Crystal  Symmetry  System  Method  Remark  Result  measured
LaRhSi₃ (100) surface  I4mm, No. 107  8.5 Å thick  PBEsol  -  E_vac − EF 4.04 eV  -
CdZn₃O₄  Pm, No. 6  zinc-site aluminum (site 2 of 3), biaxially strained by -1.5% in the ordered crystal's own (001) plane, 1 out of 12  AM05  -  theoretical largest Eg near the Fermi energy 0.410 eV; theoretical ε(lowest unoccupied) − ε(highest occupied) 0.000 eV  CdZn3O4 (alloy, P63mc): band gap = 2.46 eV (film, near-band-edge luminescence)
Ca3Ag3AsP2  P-6  -  PBEsol  -  ρ 5.456 g/cc; average nearest-neighbor distance ⟨dNN⟩ 2.737 Å; lattice constant a 6.989 Å; cell parameter along the c axis 4.178 Å; average distance from As to its 9 nearest neighbors 2.895 Å; average distance from P to its 9 nearest neighbors 2.809 Å  -
yttrium monoaluminate (YAlO₃)  R32, No. 155  -  PBE  -  elastic modulus C44 69.01 GPa; highest Γ-point phonon frequency of the simulation cell 679.5 1/cm; Poisson's ratio νH in the Hill approximation 0.312; vL (polycrystal) 7.593 km s⁻¹; transverse elastic wave velocity in the polycrystal 3.972 km s⁻¹; ΘD (elastic) 583.7 K  YAlO3 (Pnma): longitudinal speed of sound = 8.127 km/s (isotropic value from measured K); YAlO3 (perovskite structure, Pnma): transverse speed of sound = 4.57 km/s (polycrystal)
ScInN₂  R3̄m, No. 166  neutral nitrogen-site vacancy, +2% biaxial strain in the (0001) plane (cubic {111}), 28-atom supercell, referenced to the pure elements  MACE-MPA-0 (machine-learned potential)  -  formation energy E_f 2.08 eV  -
Mo2S3Se  P21/m  sheet, 2 layers  HSE06  -  ionisation energy 6.13 eV  -
Li₄CuCoO₄  P2/m, No. 10  -  PBE  -  largest on-site spin moment 0.970 μB  -
ZnS  -  (10-10) film, about 13 Å thick  r2SCAN  -  theoretical energy gap 2.69 eV  -
RbTlTe (010) surface  Pnma, No. 62  7.7 Å thick  BLYP+D3(BJ)  doubtful: it includes the strain energy of another functional's geometry  surface energy per unit area 0.42 J m⁻²  -
Ag₂GeS₃ (100) surface  Cmc2₁, No. 36  11.7 Å thick  LDA  -  ionisation energy 5.75 eV  -
ScGaO₃  R3c, No. 161  neutral lithium in an interstitial position, 40-atom supercell, elemental reference states  PBEsol  -  formation energy E_f 1.22 eV  -
β-germanium(IV) nitride (0001) surface  -  7.8 Å thick  HSE06@PBE  -  theoretical energy gap 1.77 eV  -
Ga₂TeSe  Cm, No. 8  two-dimensional crystal, 2L  HSE06@PBE  doubtful  EA 3.82 eV  -
YNi2P2  I4/mmm  (100) surface, 7.7 Å film  PBE  -  E_vac − EF 3.75 eV  -
LaNiAlSb (100) surface  Pmn2₁, No. 31  6.3 Å thick  PBE  -  average nearest-neighbor distance ⟨dNN⟩ 2.656 Å; distance between the top and bottom atomic planes of the slab 4.944 Å; closest atom–atom distance 2.482 Å  -
calcium sulphate (CaSO₄)  Pmn2₁, No. 31  -  PBEsol  -  lattice constant a 6.867 Å; b-axis length 4.741 Å; cell parameter along the c axis 4.704 Å  -
HfTaNbC₃  I4mm, No. 107  -  PET-OMat-S (machine-learned potential)  -  V/N 11.7 Å³ per atom  -
gold (Au)  -  (311)-oriented film, thickness: approx. 9 Å  r2SCAN  -  E_vac − EF 5.02 eV  -
GaAl₅N₆  -  (101̄0)-oriented film, ~9 Å slab cut parallel to {11-20} of the hexagonal parent structure, with In occupying the outermost Al sites  HSE06  -  theoretical Eg (direct) 2.202 eV  -
CuGaW₂O₈  P2, No. 3  -  MACE-MPA-0 (machine-learned potential)  -  bulk modulus K 144 GPa  -
Ga₂Al₂P₃As  Cm, No. 8  -  LDA  doubtful: it includes the strain energy of another functional's geometry  E_form -0.47 eV per atom  -
HfGeSi₄N₈  I4̄, No. 82  -  PBEsol  -  conduction-band effective mass 0.51 m0  -
Cd₂Zn₂S₃Te  P3m1, No. 156  -  PBE  -  Hill-averaged shear modulus GH 19.43 GPa; Hill-averaged Young's modulus 51.81 GPa; elastic modulus C11 75.07 GPa; elastic modulus C12 38.22 GPa; elastic modulus C13 35.12 GPa  -
Pd₂GeSi (100) surface  Pmn2₁, No. 31  6.9 Å thick  PBEsol  -  E_vac − EF 4.56 eV  -
aluminum orthophosphate (AlPO₄)  I4̄, No. 82  (100) face, 7.6 Å thick  PBE  -  EA 4.60 eV  -
In₂Ga₂AlP₂As₃  Cm, No. 8  -  PET-OMAD-S (machine-learned potential)  -  V/N 23.7 Å³ per atom  -
TaSiCSn  Pmm2, No. 25  neutral antisite silicon on the carbon sublattice, 32-atom supercell  PBE  -  maximum change in position of a host atom 1.058 Å  -
wurtzite boron nitride (112̄0) surface  -  10.2 Å thick  r2SCAN  -  ionisation energy 6.95 eV  -
NaCl-type lanthanum monotelluride (110) surface  -  11.3 Å thick  LDA  doubtful  electronic density of states near the Fermi level (within about 0.2 eV) 0.819 states/eV per atom  -
TiTa2Al9  C2/m  -  PBE  doubtful: it includes the strain energy of another functional's geometry  E_form -0.35 eV per atom  -
K4Na2Al2As3P  Cm  -  PET-OMat-S (machine-learned potential)  -  bulk modulus K 22 GPa  -
rock-salt lead(II) telluride (001) surface  Fm3̄m, No. 225  19.3 Å thick  PBEsol  -  average nearest-neighbor distance ⟨dNN⟩ 3.089 Å; distance between the top and bottom atomic planes of the slab 16.14 Å; closest atom–atom distance 3.038 Å  -